DFT results

At the LDA level, wurtzite indium nitride (space group #186) shows an atomic volume of 15.0 A^3/atom. Experiment gives it a volume of 15.39 Å³/atom (diffraction).
At the r²SCAN level, AlGaInAs3 (space group #156) shows a modulus of rigidity (Hill average) of 38.76 GPa, a Young's modulus (Voigt–Reuss–Hill average) of 97.47 GPa, an elastic modulus C11 of 123.6 GPa, an elastic modulus C12 of 40.54 GPa and an elastic modulus C13 of 34.01 GPa.